GFN1-xTB (tight binding) gives Si5C3 (Cm) (-2.4% biaxial strain in the (001) plane) a volume of 13 Å^3/atom. LDA predicts that Hg2SeTe (R3m) has a volume of 31 Å^3/atom. r²SCAN predicts that La5Pb3 (P6_3/mcm) has a volume of 35 Å^3/atom. PET-OMat-S (machine-learned potential) predicts that TaMo7N8 (P3m1) has a volume of 10 Å^3/atom. r²SCAN predicts that Al2PSb (P4/mmm) has a volume of 20 Å^3/atom. PBEsol gives CsCl-type YMg a volume of 26 Å^3/atom. In experiments on it, the volume is 27.20 Å³/atom (diffraction). WC predicts that TiMoRu2 (P4/mmm) has a volume of 14 Å^3/atom. PBEsol gives HCrO2 (Pm) (+1.2% uniaxial strain along [001]) a volume of 8 Å^3/atom. As measured, unstrained HCrO2 (Pmn21) has a volume of 7.82 Å³/atom (diffraction). PBEsol predicts that InGaScAlO6 (R3) has a volume of 11 Å^3/atom. PET-MAD-S 1.6 (machine-learned potential) gives In4Ga2P3As3 (Cm) (-0.5% biaxial strain in the (001) plane) a volume of 25 Å^3/atom. PBE gives Pb4Ti2Sb2O13 (Imm2) (+0.75% biaxial strain in the (100) plane) a volume of 14 Å^3/atom. PBEsol gives NaAuC2N2 (R-3) (+1% biaxial strain in the (0001) plane) a volume of 17 Å^3/atom. vdW-DF2 predicts that Al2GaP3 (Imm2) has a volume of 22 Å^3/atom. PBEsol predicts that IrCoSi2 (P2_1) (+1.2% biaxial strain in the (001) plane) has a volume of 12 Å^3/atom. PET-OMAD-S+D3(BJ) (machine-learned potential) gives NaAlSi2N4 (I-4) a volume of 10 Å^3/atom. PET-OMAD-S (machine-learned potential) gives Al4Ta3C6 (R-3m) a volume of 11 Å^3/atom. SevenNet-l3i5+D3(BJ) (machine-learned potential) predicts that Na2SnO2 (P2_12_12_1) has a volume of 16 Å^3/atom. PBE gives Pb2SeTe (R-3m) (-1% biaxial strain in the (0001) plane) a volume of 32 Å^3/atom. PBEsol predicts that Sc3In2N5 (R-3m) has a volume of 12 Å^3/atom. vdW-DF gives Ga4P2AsSb (Cm) a volume of 25 Å^3/atom. PBE gives HfZr2TiSi4 (Pm) (+1% biaxial strain in the (001) plane) a volume of 17 Å^3/atom. PBEsol predicts that Fe2Pt2PdNi3 (Pmm2) has a volume of 13 Å^3/atom. EAM (force field) gives Cu3Co2Ni3 (P-4m2) a volume of 11 Å^3/atom. r²SCAN gives cubic perovskite SrNbO3 (Pm-3m) a volume of 13 Å^3/atom. In experiments on SrNbO3 (Pnma), the volume is 13.07 Å³/atom (diffraction). PBEsol predicts that PdCoGaAl (P4mm) (at 6 GPa) has a volume of 12 Å^3/atom. MACE-MPA-0 (machine-learned potential) gives Hf2TiO6 (Immm) a volume of 10 Å^3/atom. PBE+U predicts that Gd5Ni6Ga11 (Cmmm) has a volume of 17 Å^3/atom. rev-vdW-DF2 gives W4SeTe7 (P3m1) a volume of 25 Å^3/atom. PET-OMat-S (machine-learned potential) predicts that MnBi2Se4 (C2/m) (-1.5% biaxial strain in the (001) plane) has a volume of 27 Å^3/atom. PET-OMat-S (machine-learned potential) gives YNi2Si2 (I4/mmm) (+1.6% uniaxial strain along [100]) a volume of 15 Å^3/atom. In the lab, unstrained YNi2Si2 (I4/mmm) shows a volume of 14.97 Å³/atom (diffraction). PET-OMat-S (machine-learned potential) predicts that gamma-SnF2 (+2% biaxial strain in the (001) plane) has a volume of 20 Å^3/atom. In the lab, unstrained SnF2 (P212121) shows a volume of 18.11 Å³/atom (diffraction). PBE gives LaTiO2S (P4/mmm) (at 8 GPa) a volume of 15 Å^3/atom.